Calculated properties

Crystal & Space group & System & measured & Theory & Remark & Result \\
\hline
orthorhombic SnCdSeTe & Pmm2 & - & - & PET-MAD-S 1.6 (machine-learned potential) & - & average volume per atom 30 A^3/atom \\
hexagonal CaSnH$_4$ & P$\bar{6}$m2 & - & - & LDA & - & density of electronic states g(E) within roughly 0.2 eV on either side of the Fermi level 0.090 states/eV per atom \\
monoclinic MnFe$_4$Co$_3$ & Pm & - & - & LDA & - & calculated energy gap 0.0 eV \\
trigonal Ti$_2$VS$_2$Se$_4$ & P3m1 & - & - & HSE06 & - & calculated energy gap 0.0 eV \\
cubic Cu$_4$OS & P$\bar{4}$3m & - & - & revPBE & - & harmonic mean of the directional hole effective masses 0.363 m0 \\
RbKFe2F6 & P4/mmm & - & - & r²SCAN & - & net magnetic moment μ 0.0 μB/atom \\
trigonal Al$_3$As$_2$Sb & P3m1 & - & - & SevenNet-0+D3(BJ) (machine-learned potential) & - & elastic stiffness c44 16.56 GPa; Poisson's ratio (Voigt–Reuss–Hill average) 0.340; Vickers hardness predicted by an empirical model 3.374 GPa; polycrystalline longitudinal elastic wave velocity v$_l$ 4.839 km s⁻¹; transverse wave speed c$_T$ in a polycrystalline solid 2.380 km s⁻¹; Debye temperature from elastic constants 273.1 K \\
monoclinic ordered Sn$_{0.5}$Si$_{0.5}$O$_2$ & C2 & -2% [001] uniaxial strain & - & PBE & - & average volume per atom 18 A^3/atom \\
orthorhombic Mg$_3$PAs & Pmm2 & +1% biaxial strain parallel to (001) & - & PBE+D3 & - & E$_{strained}$ − E$_{unstrained}$ 1.837 meV/atom; average in-plane stress (σ$_{xx}$ + σ$_{yy}$)/2 (tensile > 0) 1.161 GPa \\
GeZr2O6 & C2 & - & - & RPBE & - & E$_{form}$ -2.6 eV atom⁻¹ \\
GaAl2BAs4 & Cm & +2.4% uniaxial strain along [100] & - & r²SCAN & - & harmonic mean of the directional hole effective masses 0.217 m0; E$_{strained}$ − E$_{unstrained}$ 4.893 meV/atom; stress along the uniaxial loading direction (positive for tension) 3.193 GPa \\
trigonal InScO$_3$ & P3m1 & - & - & LAK & - & CBM effective mass 0.37 m0 \\
monoclinic ordered Si$_{0.5}$Ge$_{0.5}$ & Pm & -1% [001] uniaxial strain & - & PBE & - & calculated min. direct gap 0.404 eV \\
trigonal SnAsBr & P3m1 & - & - & LDA & - & lowest zone-centre optic mode frequency (negative when imaginary) 40.02 cm⁻¹ \\
orthorhombic AlB$_5$Sb$_6$ & Amm2 & - & - & r2SCAN+D3(BJ) & doubtful: it includes the strain energy of another functional's geometry & E$_{form}$ 0.9 eV atom⁻¹ \\
wurtzite LiCl & - & -1.6% biaxial strain parallel to (0001) & unstrained LiCl (NaCl structure, Fm-3m): band gap = 9.4 eV & PBEsol & - & calculated energy gap 6.0 eV \\
HgZnS2 & P3m1 & -3.6% biaxial strain in the (0001) plane & - & Stillinger-Weber (force field) & - & lowest zone-centre optic mode frequency (negative when imaginary) 68.03 cm⁻¹ \\
orthorhombic NbRh & Pmma & -1% [010] uniaxial strain & unstrained NbRh (Pmma): volume = 15.25 Å³/atom (diffraction) & r²SCAN & - & average volume per atom 16 A^3/atom \\
rhombohedral In$_2$CN & R$\bar{3}$m & - & - & PBE & - & Debye temperature from elastic constants 420.6 K \\
Zn5Sn7 & I4mm & - & - & PET-MAD-S 1.6 (machine-learned potential) & - & average volume per atom 23 A^3/atom \\
SnSSe & - & 2D slab, uniaxial ΔL/L$_0$ = -1.5% along the in-plane direction orthogonal to a shortest lattice vector & - & PBEsol+D3(BJ) & doubtful & E$_{vac}$ − E$_{CBM}$ 5.6 eV \\
D019 YAl$_3$ & - & -3.6% biaxial strain parallel to (0001) & - & r²SCAN & - & average in-plane stress (σ$_{xx}$ + σ$_{yy}$)/2 (tensile > 0) -5.522 GPa \\
monoclinic ordered W$_{0.5}$Mo$_{0.5}$S$_{1.5}$Se$_{0.5}$ & Cm & -1.5% biaxial strain parallel to (100) & - & PBE+D3(BJ) & - & average volume per atom 17 A^3/atom \\
RbTl2Bi & Fm-3m & +1.6% biaxial strain in the (001) plane, other dimensions held & - & LDA & - & density of electronic states g(E) within roughly 0.2 eV on either side of the Fermi level 0.210 states/eV per atom; mean carrier speed at the Fermi energy 6.737 10⁵ m/s; E$_{strained}$ − E$_{unstrained}$ 2.997 meV/atom; average in-plane stress (σ$_{xx}$ + σ$_{yy}$)/2 (tensile > 0) 0.950 GPa \\
monoclinic Zn$_2$As$_2$O$_7$ & C2/m & +2% biaxial strain parallel to (010) & unstrained Zn2As2O7 (C2/c): volume = 12.13 Å³/atom (240 K, diffraction) & PBEsol & - & average volume per atom 12 A^3/atom \\
tetragonal SiO$_2$ & I4$_1$/amd & - & SiO2 (amorphous, fused quartz): density = 2200 kg/m³ (298 K) & PBEsol & - & mass per unit volume 3.799 g/cm^3; ⟨d$_{NN}$⟩ 1.771 Å; unit cell dimension a 3.516 Å; c lattice constant 8.496 Å; smallest separation between any silicon atom and another atom 1.771 Å \\
tetragonal PbTiO$_3$ & P4mm & -1% biaxial strain parallel to (001) & unstrained PbTiO3 (P4mm): volume = 12.67 Å³/atom (158 K, diffraction) & PET-OMat-S (machine-learned potential) & doubtful: it relaxed to a cell whose proportions differ from the given one's by over 8% & average volume per atom 14 A^3/atom \\
W2SSe3 & P-6m2 & P-6m2 order with 15% unlike pairs & - & PET-OMAD-S+D3(BJ) (machine-learned potential) & - & E$_{form}$ -0.7 eV atom⁻¹ \\
Sn2Pt2S7Se & Cm & +1.5% uniaxial strain along [100] & - & r2SCAN+D3(BJ) & - & harmonic mean of the directional hole effective masses 1.152 m0; E$_{strained}$ − E$_{unstrained}$ 0.233 meV/atom; stress along the uniaxial loading direction (positive for tension) 0.283 GPa \\
cubic Tm$_3$La$_2$Co$_3$Ga$_2$ & I2$_1$3 & - & - & PBE & - & unit cell dimension a 9.443 Å \\
hexagonal Ge2Sb2Te5 & P-3m1 & - & formation enthalpy = -96.16 kJ/mol (layered tetradymite-like, 298 K, silver-saturated, extrapolated from 455-505 K, EMF of galvanic cells) & PET-OMat-S (machine-learned potential) & doubtful: it includes the strain energy of another functional's geometry & E$_{form}$ -0.1 eV atom⁻¹ \\
rhombohedral GeSb$_2$S$_4$ & R3m & uniaxial [11$\bar{2}$0] strain of +4.5%, laterally clamped & - & rev-vdW-DF2 & - & E$_{strained}$ − E$_{unstrained}$ 12.09 meV/atom; stress along the uniaxial loading direction (positive for tension) 3.692 GPa \\